Calculations on a two-dimensional crystal of GeSb₂S₄ (biaxial in-plane strain ε = -0.5%) with RPBE yield a computed minimum direct band gap of 0.445 eV.

Calculations on CaCdBr4 in P2/m (+3% uniaxial strain along [001], other dimensions held) with GLLB-SC yield a computed minimum direct band gap of 5.045 eV.

Calculations on Ga3AlN4 in R-3m with DFT (PBE) yield a computed minimum direct band gap of 1.436 eV. Experimentally, Ga3AlN4 (alloy, P63mc) has a band gap of 3.95 eV (film, 106 nm, 300 K, spectroscopic ellipsometry).

With LAK, we obtain for Al₃InN₄ in P3m1, no. 156 a computed minimum direct band gap of 2.137 eV.

With DFT (PBEsol), we obtain for InNaCs₂Cl₆ in P4/mmm, no. 123 (at 8 gigapascals) a computed minimum direct band gap of 2.840 eV. In experiments on InNaCs2Cl6 (Fm-3m) at ambient pressure, the optical gap is 4.9 eV (powder, UV-vis absorption).

With DFT (PBE), we obtain for GeSi2O6 in C222 (+1.6% uniaxial strain along [001]) a computed minimum direct band gap of 4.463 eV.

With DFT (PBEsol), we obtain for Zn₂SSe in R3m, no. 160 (at 1 gigapascals) a computed minimum direct band gap of 1.480 eV.

Calculations on WMoO₆ in P4mm, no. 99 (ε_[110] = -2.4%, uniaxial) with GW (G0W0 from PBE) (remark: doubtful: the cells may differ in a second way, such as a distortion that only some of them made, so their differences needn't come from the stated change) yield a computed minimum direct band gap of 1.103 eV.

With HSE06 hybrid DFT, we obtain for rutile TiO2 in P42/mnm a computed minimum direct band gap of 3.391 eV. In experiments on TiO2 (P42/mnm), the smallest direct gap is 3.2 eV (rutile).

Calculations on TaInCl₈ in P2, no. 3 with DFT-LDA yield a computed minimum direct band gap of 2.448 eV.

With DFT (PBE), we obtain for Ti₂CaBaO₆ in P4/mmm, no. 123 (fixed BaCaHf₂O₆ cell) a computed minimum direct band gap of 1.696 eV.

With GLLB-SC, we obtain for B₂Te₃ in R3̄c, no. 167 a computed minimum direct band gap of 0.811 eV.

Calculations on AlGaInP₃ in Imm2, no. 44 ((001) biaxial strain, ε = +1%) with HSE06@PBE yield a computed minimum direct band gap of 2.214 eV.

With GW (G0W0 from PBE), we obtain for SiC in P3m1, no. 156 a computed minimum direct band gap of 3.096 eV. As measured, SiC (3C, F-43m) has a smallest direct gap of 6.0 eV (298 K).

With PBE0@PBE, we obtain for ferroelectric NbLiO₃ in R3c, no. 161 (ε_[112̄0] = -3%, uniaxial) a computed minimum direct band gap of 6.073 eV. Experiment gives unstrained NbLiO3 (R3c) a smallest direct gap of 3.8 eV (single crystal, optical absorption).

Calculations on AlInMgO₄ in R3m, no. 160 ([0001] axis strained by +2.4%, remaining dimensions unchanged) with DFT-LDA yield a computed minimum direct band gap of 2.615 eV.